Formula  Symmetry  Case  Functional  Cell volume per atom [Å^3/atom]  experiment
Zr2RhIrSn2  P-4m2, No. 115  -  r²SCAN  21  -
CuAlSiSe4  I-4, No. 82  -  HSE  24  -
LiTmO2 (lithium thulium oxide)  I41/amd, No. 141  -  r²SCAN  12  -
FeCrO4(OH)  C2/c, No. 15  -  r2SCAN+U  12  -
CaIr4Zn2As2  I4/mmm  -  r²SCAN  16  -
NaBaPO4  P3m1, No. 156  -  HSE  14  -
wurtzite aluminum antimonide  -  -  GGA-PBE  30  AlSb (F-43m): volume 28.86 Å³/atom (diffraction)
MnCl3  R-3  -  r2SCAN+U+rVV10  22  -
GePO2F5  I212121, No. 24  -  r²SCAN  16  -
TcRhSi2  Fm-3m, No. 225  -  r²SCAN  13  -
Sr2FeTiO6  Fm-3m, No. 225  -  r2SCAN+U  12  -
Ga2Zr4NbN3  R3m, No. 160  -  GGA-PBE  15  -
BiMgS2Cl  Pnma, No. 62  -  r2SCAN+rVV10  22  -
RbFeO2 (rubidium ferrite)  Pna21, No. 33  -  r2SCAN+U+rVV10  17  RbFeO2 (Pbca): volume 16.86 Å³/atom (298 K, diffraction)
FeGe2N4  I-42d, No. 122  -  r²SCAN  12  -
MgRh7H2  Fm-3m  -  r²SCAN  12  -
CaLa2Te4  I-42d  -  r2SCAN+rVV10  32  -
Rb2Na8O5  I4/mmm, No. 139  -  GGA-PBE  16  -
HfFeRu4Ge2  P4/mmm, No. 123  -  r2SCAN+rVV10  14  -
CeTiO4  I41/amd, No. 141  -  GGA-PBE  14  -
MgZrCu2  Fm-3m, No. 225  -  GGA-PBE  16  -
Eu2ZnH4I2  C2, No. 5  -  r²SCAN  21  -
D8m Cr5Si3  -  nonmagnetic calculation  r²SCAN  12  Cr5Si3 (I4/mcm): volume 12.18 Å³/atom (diffraction)
MnNiRuSn  F-43m  -  r²SCAN  15  -
Rb2AgNiF6  I4/mmm, No. 139  -  r2SCAN+U  15  -
Eu2H2(BH4)Cl  Cm, No. 8  -  r²SCAN  12  -
TiCl2F  I41md, No. 109  -  r2SCAN+U+rVV10  23  -
GaRuO4  P21/c, No. 14  -  r²SCAN  10  -
AgO  P42/m  -  r²SCAN  14  AgO (C2/c): volume 13.31 Å³/atom (diffraction)
Mn4Mo3O13  R3, No. 146  -  r2SCAN+U  29  -
LaPtSb  P63/mmc, No. 194  -  r²SCAN  26  -
Sr2ThHfO6  P21/c, No. 14  -  r²SCAN  15  -